## monoclinic Hf$_8$C$_2$N$_3$ (space group C2/m), neutral nitrogen vacancy ($\mathrm{V_{N}}$) (site 1 of 2), 26-atom simulation cell
PBEsol results
D(E) averaged from about 0.4 eV below to about 0.4 eV above E$_F$: 0.509 states/eV per atom

## rhombohedral YRhAl$_4$Ge$_2$ (space group R$\bar{3}$m)
r²SCAN results
D(E) averaged from about 0.2 eV below to about 0.2 eV above E$_F$: 0.224 states/eV per atom

## monoclinic Ba$_3$Al$_2$Bi$_4$ (space group C2/m)
HSE06 results
computed band gap: 0.00 eV

## trigonal K$_2$PbSnAs$_2$(11$\bar{2}$0) surface (space group P3m1), slab thickness = 8.4 Å
HSE06 results
valence band maximum below the vacuum level: 3.54 eV

## orthorhombic NbNiAs(001) surface (space group Pnma), slab thickness = 14.4 Å
SG4 results
computed band gap: 0.00 eV

## trigonal HgZn$_5$Se$_3$Te$_3$ (space group P3m1), neutral selenium-on-zinc antisite defect ($\mathrm{Se_{Zn}}$) (site 3 of 5), 36-atom simulation cell
HSE06 results
mean outward NN displacement Δr around the defect: 0.195 Å
maximum atomic displacement in the host lattice: 0.284 Å

## antiperovskite Sm$_3$AlC, aluminum-site silicon ($\mathrm{Si_{Al}}$), 1/8 substitution
r²SCAN results
substitution energy: -0.72 eV

## cubic Ba$_2$ScAuO$_6$ (space group Fm$\bar{3}$m), oxygen-site nitrogen ($\mathrm{N_{O}}$), 1/24 substitution
HISS results
computed largest spacing between adjacent energy levels near the Fermi level: 2.350 eV
computed E$_{gap}$ (HOMO-LUMO): 0.000 eV
net spin magnetic moment per cell: 1 μ_B
largest on-site spin moment: 0.801 μ_B

## rhombohedral RuRh$_2$Pd(11$\bar{2}$0) surface (space group R$\bar{3}$m), slab thickness = 5.4 Å
HSE12 results
WF: 4.87 eV

## orthorhombic GaAlSe$_3$ (space group Cmc2$_1$), nanosheet, 2 layers thick
GW (G0W0@r2SCAN) results
computed smallest direct gap: 3.377 eV

## cubic NbRhCo$_4$ (space group F$\bar{4}$3m)
r²SCAN results
lattice parameter a: 6.673 Å

## tetragonal Cs$_2$CaI$_2$Cl$_2$ (space group I4/mmm)
PET-MAD-S 1.6 (machine-learned potential) results
heat of formation: -2.18 eV/atom

## orthorhombic Co$_3$B (tricobalt boride) (space group Pnma)
MACE-MPA-0 (machine-learned potential) results
cell volume per atom: 9.3 Å³ per atom
measured: volume = 9.54 Å³/atom (diffraction)

## B2NP (space group Pmc21)
SCAN results
remark: doubtful
average electron effective mass: 0.43 m_0

## SrLuCuSe3 (space group Cmcm), P substituting for Se (5-fold site), 1 in 18
SOGGA results
remark: doubtful: it includes the strain energy of another functional's geometry
substitution energy: 2.04 eV

## monoclinic BaFeN$_3$(010) surface (space group C2/m), slab thickness = 4.4 Å
WC results
magnetic moment per atom: 0.04 μB/atom

## monoclinic La$_2$Ga$_2$Te$_2$SeS (space group Pm)
PBEsol results
cell volume per atom: 25.6 Å³ per atom

## tetragonal Sc$_3$Pd$_{12}$Al (space group P4/mmm)
SOGGA results
D(E) averaged from about 0.4 eV below to about 0.4 eV above E$_F$: 0.717 states/eV per atom

## orthorhombic Nb$_2$MoGe$_6$ (space group C222)
LDA results
remark: doubtful: it includes the strain energy of another functional's geometry
heat of formation: -0.32 eV/atom

## WPt2Ni2 (space group C2/m), (001) surface, 8.6 Å film
HSEsol results
computed band gap: 0.00 eV

## cubic Cs$_2$LiYI$_6$ (space group Fm$\bar{3}$m), neutral yttrium vacancy ($\mathrm{V_{Y}}$), 40-atom simulation cell
r²SCAN results
remark: doubtful: the moment doesn't fit the electron count, so bands are partly filled on this k-mesh
net spin magnetic moment per cell: 1.478 μ_B
largest on-site spin moment: 0.134 μ_B

## tetragonal PbSn$_4$S$_5$ (space group I4)
MS1 results
computed smallest direct gap: 0.478 eV

## Mn2Co3Ni3 (space group P4mm), Cu substituting for Co (next to 4 Co, 4 Mn and 4 Ni), 16.7% Cu
PBEsol results
lattice parameter a: 3.496 Å
unit cell dimension c: 6.914 Å
average nearest-neighbor distance at the 12-coordinate dopant site: 2.467 Å
ΔV$_{atom}$/V$_{atom}$: 0.403 %

## rhombohedral Y$_4$Zn$_3$In (space group R$\bar{3}$m), indium-site aluminum ($\mathrm{Al_{In}}$), 1/4 substitution
HSE06 results
substitution energy: 0.23 eV

## trigonal Ba$_3$ScZr$_2$O$_9$ (space group P$\bar{3}$m1), neutral oxygen vacancy ($\mathrm{V_{O}}$) (next to 1 Sc and 1 Zr), 30-atom host supercell, chemical potentials taken from the elemental phases
LDA results
remark: doubtful: it includes the strain energy of another functional's geometry
formation enthalpy: 1.05 eV

## FeIr6Ga5 (space group C2/m)
r²SCAN results
D(E) averaged from about 0.4 eV below to about 0.4 eV above E$_F$: 0.466 states/eV per atom
spin polarization ratio near the Fermi energy: -19.54 %
largest on-site spin moment: 3.395 μ_B

## FePd6Zn5 (space group C2/m), (100) surface, 13.0 Å film
HISS results
WF: 4.59 eV

## monoclinic Cu$_4$In$_2$SnSb (space group Pm)
r²SCAN results
polycrystalline shear wave velocity: 1.695 km/s
Θ$_D$ (elastic): 216.8 K

## Heusler MnCo$_2$Si, silicon-site arsenic ($\mathrm{As_{Si}}$), 1/8 substitution
PBEsol+DMFT results
max. long-lived d moment (PM state): 3.343 μ_B
max. d-shell μ$_{inst}$: 3.533 μ_B

## tetragonal MoCoPt$_{14}$ (space group P4/mmm), neutral platinum vacancy ($\mathrm{V_{Pt}}$) (site 4 of 5), 32-atom host supercell, chemical potentials taken from the elemental phases
PBEsol results
remark: doubtful
formation enthalpy: 1.43 eV

## Heusler NbCo$_2$Al
r²SCAN results
D(E) averaged from about 0.4 eV below to about 0.4 eV above E$_F$: 0.244 states/eV per atom
spin polarization ratio near the Fermi energy: 91.23 %
largest on-site spin moment: 1.179 μ_B
measured: ordered moment = 0.67 μB (for Co)

## tetragonal Ag$_4$Cu (space group P4/mmm)
HISS results
D(E) averaged from about 0.4 eV below to about 0.4 eV above E$_F$: 0.231 states/eV per atom